First-principles data

formula; space group; system; method; result; measured
Mg6CoSn2; #189; Au substituting for Mg (AuMg) (13-fold site), 1 out of 18; LDA; electronic density of states near the Fermi level (within about 0.4 eV) 0.479 states/eV per atom; -
hexagonal Gd2O2S; P-3m1; -; GGA-PBEsol; theoretical E_gap 1.98 eV; optical gap 4.6 eV (roughly, at an unstated temperature)